LaCuS2 (P21/c), -1% uniaxial strain along [010] by DFT-PBEsol => a 6.534 Å, b-axis length 7.163 Å, unit-cell parameter c 6.851 Å, theoretical density 5.577 g/cc, average nearest-neighbor distance 2.446 Å, min. La–1NN distance 2.835 Å [measured: LaCuS2 (P21/c): a = 6.619, b = 7.31, c = 6.926 Å (diffraction, on the paper's own axes); unstrained LaCuS2 (monoclinic, P21/c): density 5.3 g/cm³ (single crystal, X-ray density)]
Al1 B2 Sb3 (No. 156) by rVV10 => theoretical density 5.531 g/cc, average nearest-neighbor distance 2.421 Å, a 3.728 Å, unit-cell parameter c 20.65 Å, average Sb-site bond length (first coordination sphere) 2.533 Å
Ca2AgPb (Amm2), on the lattice of Ca2AgSn by DFT-PBE => density of states N(E) averaged over approximately E$_{F}$ ± 0.2 eV 0.578 states/eV per atom, average Fermi velocity 4.245 10⁵ m/s
As1 Mn1 Sb1 Ti1 (No. 156) by MACE-MPA-0 (machine-learned potential) => atomic volume 18.9 Å3/atom
ordered Ga$_{2.5}$In$_{0.5}$N$_{2}$As (No. 156) by DFT-r2SCAN => formation energy from the elements -0.26 eV/atom
O10 Ta3 V1 (No. 6) by PBE+U => directionally averaged hole effective mass (harmonic mean) 2.796 m0
Ge1 O6 Si2 (No. 21), ε$_{biax}$ = +1% in the (100) plane by DFT (LDA) (remark: doubtful) => directionally averaged hole effective mass (harmonic mean) 2.994 m0
zinc-blende GaSb (F-43m) by PBE+rVV10L => atomic volume 29.5 Å3/atom
Hg3SSeTe (P3m1) by TPSS => atomic volume 31.4 Å3/atom
ordered TlGaSe$_{1.5}$Te$_{0.5}$ (No. 156) by PBE+D3(BJ) => formation energy from the elements -0.26 eV/atom
YGa4N5 (R-3m) by DFT-PBEsol (remark: doubtful) => directionally averaged hole effective mass (harmonic mean) 0.933 m0
Sn2Si3CGe4 (Imm2), +2% biaxial strain in the (001) plane by DFT-PBEsol => density of states N(E) averaged over approximately E$_{F}$ ± 0.2 eV 0.112 states/eV per atom, total energy per atom referenced to zero strain 6.419 meV per atom, mean biaxial stress (tension positive) 2.443 GPa
B4 N3 P1 (No. 8), ε$_{biax}$ = -0.75% in the (001) plane by optB88-vdW => electron effective mass m* 0.45 m0
wurtzite InAs (P63mc), -1% biaxial strain in the (0001) plane by PET-OMat-S+D3(BJ) (machine-learned potential) => lowest zone-center optical phonon frequency (negative if imaginary) 35.40 cm-1
ordered Cd$_{0.5}$Zn$_{0.5}$Ga$_{2}$O$_{4}$ (No. 216), [110] axis strained uniaxially by +2.4% by HSE06@PBE => calculated smallest direct gap 3.483 eV
MgSiAs2 (R-3m) by DFT-PBEsol => lowest zone-center optical phonon frequency (negative if imaginary) 117.9 cm-1
Ca1 O6 Sn1 Sr1 Ti1 (No. 82) by DFT (LDA) (remark: doubtful) => directionally averaged hole effective mass (harmonic mean) 2.275 m0
TaPO (P21/c) by MACE-MPA-0 (machine-learned potential) => formation energy from the elements -1.52 eV/atom
anti-Ruddlesden–Popper Ca$_{4}$As$_{2}$O, [001] axis strained uniaxially by +2% by DFT-PBEsol => a 4.493 Å, unit-cell parameter c 15.58 Å, theoretical density 3.444 g/cc, average nearest-neighbor distance 2.579 Å, min. O–1NN distance 2.246 Å, maximum distance from O to its first-shell neighbors 2.246 Å [measured: unstrained Ca4As2O (I4/mmm): a = 4.537 Å]
Ge1 Hf1 N4 Sn2 (No. 8), [100] axis strained uniaxially by +1.5% by PET-OMat-S (machine-learned potential) => atomic volume 16.0 Å3/atom
Al1 N3 Sc1 Y1 (No. 107) by CHGNet 0.3.0+D3(BJ) (machine-learned potential) => atomic volume 11.7 Å3/atom
Ca2 Ge2 Mg1 Pb1 (No. 115), ε$_{biax}$ = -1.2% in the (110) plane by DFT-r2SCAN (remark: doubtful) => density of states N(E) averaged over approximately E$_{F}$ ± 0.2 eV 0.171 states/eV per atom
MgZnO2 (Pm) by mBJ => calculated band gap 3.54 eV [measured: Mg0.5Zn0.5O (alloy): band gap 4.5 eV (film)]
Al1 As6 Ga3 In2 (No. 8), ε$_{biax}$ = +1.5% in the (001) plane by DFT-PBEsol => total energy per atom referenced to zero strain 3.790 meV per atom, mean biaxial stress (tension positive) 1.617 GPa
ordered Ba$_{0.5}$Sr$_{0.5}$TiO$_{3}$ (No. 107), [100] axis strained uniaxially by +4.5% by LDA+U => electron effective mass m* 0.65 m0
germanium(II) fluoride (GeF$_{2}$) (No. 92) by DFT-PBEsol => atomic volume 15.9 Å3/atom [measured: GeF2 (P212121): volume 16.73 Å³/atom (diffraction)]
Ag1 Ga2 Li1 S4 (No. 121), ε$_{biax}$ = -1.2% in the (001) plane by PBEsol+D3 (remark: doubtful: the differences between the cells may be largely numerical noise or rounding) => electron effective mass m* 0.23 m0
Ge2 Lu1 O6 Ta1 (No. 225) by DFT-PBEsol => formation energy from the elements -2.06 eV/atom
B8 Cr1 W1 (No. 12), (010)-plane biaxial strain: +2.4%, cell clamped out of plane by WC => density of states N(E) averaged over approximately E$_{F}$ ± 0.2 eV 0.110 states/eV per atom
anhydrite (CaSO4) (Cmcm) by DFT-PBEsol => calculated band gap 6.06 eV
Ag1 Li1 O1 (No. 123) by DFT-r2SCAN => density of states N(E) averaged over approximately E$_{F}$ ± 0.4 eV 0.082 states/eV per atom
ordered Ba$_{0.5}$Sr$_{0.5}$Hf$_{0.5}$Ti$_{0.5}$O$_{3}$ (No. 47), ε$_{biax}$ = -2% in the (100) plane by DFT-PBEsol => electron effective mass m* 0.59 m0